DFT results

| compound | symmetry | case | theory | remark | result | expt. |
|---|---|---|---|---|---|---|
| HgAcO6I | P312 | (0001) plane strained biaxially by +3%, remaining dimensions unchanged | r2SCAN | without LO-TO splitting | top zone-centre optical mode 669 1/cm | - |
| MnInP | P4/nmm | - | SOGGA | - | E_form -0.23 eV/atom | - |
| SbGaSO6 | P312 | - | WC | - | computed direct band gap 1.656 eV | - |
| SnPb3Te4 | R-3m | - | MACE-MPA-0 (machine-learned potential) | - | Hill-averaged shear modulus G_H 20.30 GPa; Young's modulus E in the Hill approximation 51.65 GPa; C11 63.81 GPa; C12 20.34 GPa; C13 29.51 GPa; C33 54.09 GPa | - |
| Hf2PbSrO6 | Imm2 | uniaxial strain ∥ [001]: +2% | PBEsol | - | ΔE vs. the undeformed cell 3.779 meV per atom; longitudinal stress in uniaxial tension (+) or compression (−) 4.420 GPa | - |
| Mo7Ti | P4/mmm | (001) plane strained biaxially by -3% | HSE06 | doubtful: the k-mesh, or the interpolation on it, may be too coarse | DOS within ~0.2 eV of E_F 0.479 states/eV per atom | - |
| ZnMgNa2Cs2O4 | C2 | - | PBEsol | - | average ε_∞ 3.662; isotropically averaged refractive index n(λ → ∞) 1.914 | - |
| SbNO | I212121 | - | PBEsol | without LO-TO splitting | top zone-centre optical mode 827 1/cm | - |
| AlPSSe3 | P1 | - | r2SCAN | - | E_form -0.53 eV/atom | - |
| CuCs3F6 | P-1 | - | LDA+U | - | magnetic moment 0.20 μB per atom | - |
| ZnAu2Sc3 | P4/mmm | - | HSE06 | without LO-TO splitting | top zone-centre optical mode 236 1/cm | - |
| R-niobium(V) oxide | - | uniaxial strain ∥ [001]: -1% | PET-OMat-S (machine-learned potential) | - | average volume per atom 14.6 Å³ per atom | unstrained Nb2O5 (C2/m): volume = 14.64 Å³/atom (diffraction) |
| rutile-type ruthenium(IV) oxide | - | +2.25% [100]/[001] shear strain | PBEsol | - | EPC constant λ 0.878; electron mean free path (EMFP) at 300 K 4.345 nm | - |
| ordered Si0.75Ge0.25 | C2/m | - | HSE06 | without LO-TO splitting | top zone-centre optical mode 510 1/cm | Si0.75Ge0.25 (diamond-type random alloy, Fd-3m): highest zone-centre phonon = 502 cm⁻¹ (film, 300 K, Raman scattering) |
| Ti2Hf2CN3 | Pmmm | in the Hf2Zr2CN3 lattice | PBEsol | - | EPC constant λ 0.632; electron mean free path (EMFP) at 300 K 4.101 nm | - |
| B1 tantalum carbide | - | (110) plane strained biaxially by +1.6%, remaining dimensions unchanged | PBEsol | - | computed E_g 0.00 eV | - |
| RhRuMgSi | F-43m | - | r2SCAN | - | average volume per atom 13.1 Å³ per atom | - |
| β-aluminum titanate | Cmcm | uniaxial strain ∥ [001]: -1% | GLLB-SC | - | computed direct band gap 5.315 eV | - |
| GeSiC | Imm2 | uniaxial strain ∥ [100]: -3% | vdW-DF3-opt2 | - | DOS within ~0.2 eV of E_F 0.205 states/eV per atom; ΔE vs. the undeformed cell 6.038 meV per atom; longitudinal stress in uniaxial tension (+) or compression (−) -2.803 GPa | - |
| AlNb2MoC2 | P3m1 | - | PET-OMat-S (machine-learned potential) | without LO-TO splitting | top zone-centre optical mode 602 1/cm | - |
| In2Ge2S7 | C2/m | - | HSE06 | doubtful: it relaxed to a cell whose proportions differ from the given one's by over 8% | CBM effective mass 0.14 mₑ | - |
| Zr6CSb | R-3 | - | HSE06 | - | min. optical phonon freq. at Γ (imag. as negative) 63.53 1/cm | - |
| SnCu2MgS4 | P-42m | - | PBEsol | without LO-TO splitting | top zone-centre optical mode 363 1/cm | - |
| NiPdZn2As2 | P-4m2 | +1.5% uniaxial strain along [100], other dimensions held | PET-OMat-S (machine-learned potential) | - | ΔE vs. the undeformed cell 1.599 meV per atom; longitudinal stress in uniaxial tension (+) or compression (−) 2.054 GPa | - |
| GaAl2Zn3Ir6 | Immm | +3.6% [001]/[010] shear strain | r2SCAN+SOC | - | DOS within ~0.4 eV of E_F 0.309 states/eV per atom | - |
| ZnCd4S4Te | I-4m2 | - | HISS | - | computed direct band gap 1.776 eV | - |
| BaSbO3 | R-3 | (11-20) plane strained biaxially by -1.5% | rev-vdW-DF2 | - | computed direct band gap 1.914 eV | unstrained BaSbO3 (breathing-distorted cubic perovskite, Fm-3m): smallest direct gap = 2.54 eV (powder, 300 K, diffuse reflectance spectroscopy) |
| Sn7Si9 | R3m | - | HSE06 | - | computed E_g 0.00 eV | - |
| Co3Mn | Pm-3m | - | r2SCAN | without LO-TO splitting | top zone-centre optical mode 310 1/cm | - |
| Al6CuSi2 | P-62m | - | MS-B86bl | - | average volume per atom 15.8 Å³ per atom | - |
| Co2TaMg | P4/mmm | - | HSE06 | - | DOS within ~0.2 eV of E_F 0.347 states/eV per atom; DOS spin polarization near E_F -12.90 %; largest single-site spin moment (m_max) 1.578 μ_B | - |
| SnPtZr | F-43m | uniaxial strain ∥ [001]: +1.5% | DSH | - | computed direct band gap 1.737 eV | - |